DFT results

According to PBEsol, a (100) slab of NiSi (space group Pmmn, #59) (17.7 Å thick film) has a surface energy of 1.78 J/m².

At the PBE level, Mg6GaAl3O12 (space group Cm, #8) shows an energy of formation of -2.58 eV per atom.

According to PET-OMAD-S (machine-learned potential), InAu2Bi (space group P-6m2, #187) has an energy of formation of -0.12 eV per atom.

According to HSE06@PBE, a nanosheet of In3GaTeSe3 (space group Cm, #8) (1-layer-thick film) (remark: doubtful) has an ionization potential of 6.35 eV.

According to rev-vdW-DF2, V(Te)^0 (next to 3 Ga) in Ge2SbGaTe5 (space group P3m1, #156) (36-atom host supercell) has a mean outward shift of the defect site's first shell of neighbours of 0.303 Å and a largest shift of a host atom of 0.305 Å.

At the BLYP level, Cu6In3Al2GaO12 (space group P-31m) shows an energy of formation of -1.46 eV per atom.

According to r²SCAN+D3(BJ), a sheet of tetragonal BiOI (space group P4/nmm) (1 layer) has an electron affinity of 4.64 eV.

At the BLYP level, the (010) surface of monoclinic KO3Cl (space group P21/m) (8.4 Å film) shows an electron affinity of 1.27 eV.

According to LDA, P(Se) in ZrTiS2Se2 (space group P-3m1, #164) (25% P substitution) has a density of states within about 0.4 eV of the Fermi level of 0.320 states/eV per atom.

At the r²SCAN+D4 level, a (100) slab of Al2BN3 (space group Cmc21, #36) (13.4 Å thick film) shows a surface energy of 3.12 J/m².

According to LDA, cubic ZnS has a highest zone-centre vibration of the computed cell of 334.8 cm⁻¹.

At the PBEsol level, As substituting for S in InTaS2Se2 (space group P21/c) (12.5% As) (remark: doubtful: the average over energy may be far from the value at the Fermi level itself, and can even change the other way) shows a density of states within about 0.4 eV of the Fermi level of 0.308 states/eV per atom.

According to rev-vdW-DF2, a neutral Hf vacancy in HfPtS4 (space group C2/m) (36-atom cell, from the pure elements) (remark: doubtful: it includes the strain energy of another functional's geometry) has a defect formation energy of 7.43 eV.

At the PBE level, MgZnH3F (space group Cm, #8) shows a mean distance from F to its 3 nearest neighbours of 2.069 Å and a mean distance from H to its 3 nearest neighbours of 1.920 Å.

At the HSE06 level, the (001) surface of α-cristobalite SiO2 (space group P43212) (7.0 Å film) shows a theoretical smallest direct gap of 5.263 eV. In experiments on bulk SiO2 (P42/mnm), the optical gap is 8.75 eV (single crystal, 290 K, optical absorption threshold).

At the LDA level, P(O) (4-fold site) in SrNbO3 (space group C2/m, #12) (1 in every 18 substituted) shows a substitution energy of 6.11 eV.

According to PBE, In2GaAs2Sb (space group Imm2, #44) has a lattice constant a of 4.387 Å, a lattice constant b of 13.08 Å, a lattice constant c of 6.208 Å, a density of 5.322 g/cm³, a mean distance to the nearest neighbour of 2.592 Å and a shortest distance between two atoms of 2.500 Å.

According to PBE, a (110) slab of CoCuAl (space group F-43m, #216) (7.9 Å thick film) (remark: doubtful: the cells may differ in a second way, such as a distortion that only some of them made, so their differences needn't come from the stated change) has a surface energy of 0.95 J/m².

According to PBEsol+D3(BJ), V(S)^0 in ZnCd3S4 (space group P-43m, #215) (32-atom host supercell) has a theoretical widest gap near the Fermi level of 1.808 eV and a theoretical gap between filled and empty levels of 1.808 eV.

At the PBEsol level, In3AlB2P3Sb3 (space group P31m, #157) shows a density of 5.078 g/cm³, a mean distance to the nearest neighbour of 2.261 Å, a lattice constant a of 6.941 Å, a lattice constant c of 6.673 Å, a mean distance from Al to its 4 nearest neighbours of 2.629 Å and a mean distance from B to its 4 nearest neighbours of 2.239 Å.

According to PBEsol, a (010) slab of CaZrCo4Si4 (space group C2/m, #12) (5.7 Å thick film) has a work function of 4.29 eV.

According to PBE+D3(BJ), a nanosheet of WS2 (space group P63/mmc, #194) (2 layers thick) has an electron affinity of 3.88 eV. Experimentally, WS2 (R3m) has an electron affinity of 3.62 eV (film, 1 layer, inverse photoemission with UPS).

According to PBEsol, the (0001) surface of CoTiO3 (space group R-3) (13.8 Å film) has a mean distance to the nearest neighbour of 1.888 Å, a distance between the film's outermost nuclei of 12.10 Å and a shortest distance between two atoms of 1.824 Å.

According to PET-MAD-S 1.6 (machine-learned potential), CaMg2Sb2 (space group P-3m1) has a volume of 28.4 Å³ per atom. In experiments on CaMg2Sb2 (P-3m1), the volume is 28.51 Å³/atom (diffraction).